DFT results

Crystal & Space group & Case & Method & Remark & Result & experiment \\
\hline
MoSSe & - & ultrathin sheet & DFT (PBEsol) & - & average nearest-neighbor distance 2.435 angstrom; vertical distance between the top and bottom atoms 3.225 angstrom; cell parameter a 3.203 angstrom; mean distance between the molybdenum site and the 6 closest atoms 2.454 angstrom & - \\
GaAlO3 & No. 148 & +3% isotropic strain within the (0001) plane & GLLB-SC & doubtful & harmonic mean of the directional hole effective masses 1.044 m0 & - \\
quartz (SiO2) & No. 154 & -1.5% strain applied along the [1-100] axis & DFT (PBEsol) & - & avg. transverse strain ε_T 0.165 % & - \\
KNbO3 & Amm2 & - & DFT (PBEsol) & - & cell volume per atom 13 A^3/atom & volume = 12.94 Å³/atom (diffraction) \\
Au2S & No. 224 & - & AM05 & - & computed smallest direct gap 2.061 eV & - \\
YbMn2Sb2 & P-3m1 & - & DFT (PBEsol) & - & cell volume per atom 24 A^3/atom & volume = 26.35 Å³/atom (diffraction) \\
PtZrGe & No. 216 & - & PBE0 & - & computed energy gap 2.3 eV & - \\
ZrSi2O6 & C222 & - & DFT (PBEsol) & - & electron effective mass m* 0.62 m0 & - \\
ScGaAl2N4 & P3m1 & +0.75% biaxial strain in the (0001) plane & GLLB-SC & - & computed smallest direct gap 5.049 eV & - \\
trigonal Te & - & +2.4% strain applied along the [0001] axis & r2SCAN+rVV10 & - & cell volume per atom 34 A^3/atom & unstrained Te (P3121): volume = 34.00 Å³/atom (diffraction) \\
ordered GaSe0.75S0.25 & - & ultrathin sheet, under an in-plane biaxial strain of -0.5% & DFT (PBEsol) & - & electron affinity χ 3.7 eV & - \\
ordered Na0.5Li0.5S & No. 187 & - & DFT (PBE) & - & electron effective mass m* 0.50 m0 & - \\
ordered Zr0.25Ti0.75Si0.5Ge0.5 & No. 25 & at p = 8 GPa & DFT (PBE) & - & cell volume per atom 15 A^3/atom & - \\
Sb2Se2Te & No. 160 & - & PBE+D3(BJ) & - & theoretical density 6.300 g cm⁻³; average nearest-neighbor distance 2.909 angstrom; cell parameter a 4.106 angstrom; c 28.65 angstrom; mean distance between the antimony site and the 6 closest atoms 2.941 angstrom & a = 4.112, c = 29.495 Å (diffraction) \\
Bi2Te2Se & No. 160 & +1.6% strain applied along the [1-100] axis & rev-vdW-DF2 & - & harmonic mean of the directional hole effective masses 0.090 m0 & - \\
ordered GaP0.5As0.5 & No. 115 & constrained to the In2PAs lattice & B3LYP & - & computed energy gap 0.0 eV & unstrained GaP0.5As0.5 (alloy, F-43m): band gap = 2.05 eV \\
GaCrS2Br2 & - & ultrathin sheet & DFT (PBEsol) & - & cell parameter a 3.518 angstrom; cell length b 4.774 angstrom; average nearest-neighbor distance 2.435 angstrom; vertical distance between the top and bottom atoms 5.661 angstrom & - \\
YMn3Nb3Ge6 & P6mm & - & DFT (r2SCAN) & - & net magnetic moment μ 0.5 Bohr magnetons per atom & - \\
Sn2AgAu & No. 164 & - & PET-OMat-S (machine-learned potential) & - & enthalpy of formation -0.1 eV atom⁻¹ & - \\
L12 FeNi3 & - & - & DFT (PBE) & - & cell parameter a 3.543 angstrom; theoretical density 8.656 g cm⁻³; average nearest-neighbor distance 2.506 angstrom & a = 3.552 Å (ordered Cu3Au type) \\
CuK5Sb2 & No. 166 & +2.4% (0001) biaxial strain, out-of-plane dimension fixed & DFT (PBEsol) & - & electron effective mass m* 0.18 m0 & - \\
VMoS2Se2 & No. 187 & - & DFT (LDA) & - & DOS within ~0.2 eV of E_F 0.428 states/eV per atom; degree of spin polarisation around E_F -6.15 %; largest single-site spin moment (m_max) 0.486 μ_B & - \\
Hf4C3N & No. 221 & - & PET-OMat-S (machine-learned potential) & - & cell volume per atom 12 A^3/atom & - \\
Pt2NiCu9 & P4/mmm & -3% biaxial strain in the (110) plane & SevenNet-0 (machine-learned potential) & - & cell volume per atom 12 A^3/atom & - \\